DFT results

orthorhombic Sn₂GePb₅ (#35) / PET-OMAD-S (machine-learned potential) (remark: without LO-TO splitting) / maximum zone-center phonon frequency (no LO-TO splitting) 183 cm-1
cubic Ti₃Ir (#225) / GGA-PBEsol (remark: without LO-TO splitting) / maximum zone-center phonon frequency (no LO-TO splitting) 233 cm-1
MgYNO (P4/mmm) / MACE-MPA-0 (machine-learned potential) (remark: without LO-TO splitting) / maximum zone-center phonon frequency (no LO-TO splitting) 510 cm-1
TiZr2S2Se4 (C2/m), +2.25% biaxial strain in the (010) plane, other dimensions held / GFN1-xTB (tight binding) (remark: doubtful: it relaxed to a cell whose proportions differ from the given one's by over 8%; without LO-TO splitting) / maximum zone-center phonon frequency (no LO-TO splitting) 282 cm-1
InAl3AsSb3 (R3m) / GGA-PBEsol (remark: without LO-TO splitting) / maximum zone-center phonon frequency (no LO-TO splitting) 346 cm-1
hexagonal Cd₂PdCuP₂ (#187) / r²SCAN (remark: without LO-TO splitting) / maximum zone-center phonon frequency (no LO-TO splitting) 350 cm-1
rhombohedral CaReF₆ (#148), -2% biaxial strain in the (11-20) plane / HSEsol (remark: without LO-TO splitting) / maximum zone-center phonon frequency (no LO-TO splitting) 680 cm-1
C40 vanadium disilicide (#180), +2% biaxial strain in the (11-20) plane / MACE-MPA-0 (machine-learned potential) (remark: without LO-TO splitting) / maximum zone-center phonon frequency (no LO-TO splitting) 365 cm-1
rhombohedral Cd₄Se₃Te (#160) / r²SCAN (remark: without LO-TO splitting) / maximum zone-center phonon frequency (no LO-TO splitting) 194 cm-1
AlB5N6 (P3m1), at 5 GPa / r²SCAN (remark: without LO-TO splitting) / maximum zone-center phonon frequency (no LO-TO splitting) 1283 cm-1
rhombohedral MgIn₂HfO₆ (#146), -3% uniaxial strain along [11-20] / GGA-PBEsol (remark: without LO-TO splitting) / maximum zone-center phonon frequency (no LO-TO splitting) 664 cm-1
cubic Pd₃In (#221), -1.6% uniaxial strain along [110] / r²SCAN (remark: without LO-TO splitting) / maximum zone-center phonon frequency (no LO-TO splitting) 201 cm-1
triclinic Na₂InBiIBr₅ (#1) / GGA-PBEsol (remark: without LO-TO splitting) / maximum zone-center phonon frequency (no LO-TO splitting) 156 cm-1
cubic MgNiCuZn (#216), at 10 GPa / GGA-PBEsol (remark: without LO-TO splitting) / maximum zone-center phonon frequency (no LO-TO splitting) 349 cm-1
tetragonal Na₃AuI₂ (#139) / DFT-LDA (remark: without LO-TO splitting) / maximum zone-center phonon frequency (no LO-TO splitting) 175 cm-1
rhombohedral Na₂Li₂SrP₂ (#166) / MACE-MPA-0 (machine-learned potential) (remark: without LO-TO splitting) / maximum zone-center phonon frequency (no LO-TO splitting) 352 cm-1
β-lead(IV) oxide (#136), +1% biaxial strain in the (110) plane / r²SCAN (remark: without LO-TO splitting) / maximum zone-center phonon frequency (no LO-TO splitting) 623 cm-1; vs measured: unstrained PbO2 (P42/mnm): highest zone-centre phonon = 653 cm⁻¹ (Raman)
PdIn (P6/mmm) / HSE (remark: without LO-TO splitting) / maximum zone-center phonon frequency (no LO-TO splitting) 225 cm-1
D022 VNi₃ / GGA-PBEsol (remark: without LO-TO splitting) / maximum zone-center phonon frequency (no LO-TO splitting) 279 cm-1
tetragonal La₄SnSe₃ (#139), +1.6% uniaxial strain along [100] / MACE-MPA-0 (machine-learned potential) (remark: without LO-TO splitting) / maximum zone-center phonon frequency (no LO-TO splitting) 159 cm-1
orthorhombic Zr₃Zn (#47) / HSE (remark: without LO-TO splitting) / maximum zone-center phonon frequency (no LO-TO splitting) 192 cm-1
tetragonal Sc₃CoIn₂ (#123) / MACE-MPA-0 (machine-learned potential) (remark: without LO-TO splitting) / maximum zone-center phonon frequency (no LO-TO splitting) 232 cm-1
tetragonal Pb₅SSe₃Te (#107), -2.25% uniaxial strain along [001] / GFN1-xTB (tight binding) (remark: without LO-TO splitting) / maximum zone-center phonon frequency (no LO-TO splitting) 273 cm-1
trigonal In₃AlP₂As₂ (#156), -4.5% uniaxial strain along [1-100], other dimensions held / HSE (remark: without LO-TO splitting) / maximum zone-center phonon frequency (no LO-TO splitting) 401 cm-1
rhombohedral CdZrN₂ (#166) / AM05 (remark: without LO-TO splitting) / maximum zone-center phonon frequency (no LO-TO splitting) 583 cm-1
rhombohedral In₃C₂ (#166) / GGA-PBEsol (remark: without LO-TO splitting) / maximum zone-center phonon frequency (no LO-TO splitting) 416 cm-1
trigonal GeSi₂ (#164), at 1 GPa / GGA-PBEsol (remark: without LO-TO splitting) / maximum zone-center phonon frequency (no LO-TO splitting) 494 cm-1
tetragonal CaAuAl₆ (#123) / GGA-PBEsol (remark: without LO-TO splitting) / maximum zone-center phonon frequency (no LO-TO splitting) 409 cm-1
trigonal Mg₂HgZnSe₄ (#156) / PET-OMat-S (machine-learned potential) (remark: without LO-TO splitting) / maximum zone-center phonon frequency (no LO-TO splitting) 303 cm-1
orthorhombic NiCu₃ (#47) / r²SCAN (remark: without LO-TO splitting) / maximum zone-center phonon frequency (no LO-TO splitting) 275 cm-1
cubic LiCaCoH₆ (#216) / r²SCAN (remark: without LO-TO splitting) / maximum zone-center phonon frequency (no LO-TO splitting) 1906 cm-1
L12 TiPd3 (Pm-3m) / SevenNet-l3i5 (machine-learned potential) (remark: without LO-TO splitting) / maximum zone-center phonon frequency (no LO-TO splitting) 213 cm-1